compound, space group, system, experimental value, method, remark, result
3R-AgNiO2, R-3m, -, volume 11.45 Å³/atom (diffraction), r²SCAN, -, atomic volume 11.3 Å3/atom
ordered Ga0.25Al0.75As, P3m1, "neutral aluminum-on-arsenic antisite defect (Al_As) (site 4 of 4), 32-atom cell, from the pure elements", -, HSE06, doubtful: it includes the strain energy of another functional's geometry, formation energy E_f 4.03 eV